Calculated properties

PBE+D3(BJ) gives PbFBr (space group P4/nmm) an atomic volume of 23 Å³ per atom. Measurements on it find a volume of 22.10 Å³/atom (diffraction).